{"formula": "CdS2O7", "sg": "C2", "xc": "DD-RSH-CAM with spin-orbit coupling", "calculated bandgap [eV]": 9.3}
{"formula": "Th2Ni2In", "sg": "Cmmm, no. 65", "xc": "r²SCAN", "cell volume per atom [Å3/atom]": 22}
{"formula": "Ni9P8", "sg": "Fm-3m", "xc": "PBE", "cell volume per atom [Å3/atom]": 14}
{"formula": "K3OsO5", "sg": "P3_121, no. 152", "xc": "r²SCAN", "remark": "the magnetic order is undecided", "maximum atomic magnetic moment μ_max [Bohr magnetons]": 0.35, "magnetization [T]": 0.07}
{"formula": "AlB2AsO6", "sg": "C2, no. 5", "xc": "r²SCAN", "modulus of elasticity in shear [GPa]": 23, "Young's modulus E [GPa]": 57}
{"formula": "BaLaFe7", "sg": "R-3m, no. 166", "xc": "PBE", "net spin moment [μB per atom]": 1.8}
{"formula": "La2Zn6Ge3", "sg": "P-62m, no. 189", "experiment": "volume 19.41 Å³/atom (diffraction)", "xc": "PBE", "cell volume per atom [Å3/atom]": 20}
{"formula": "boron fluoride oxide (BOF)", "sg": "Pca2_1, no. 29", "xc": "r2SCAN+D4", "calculated bandgap [eV]": 10.0}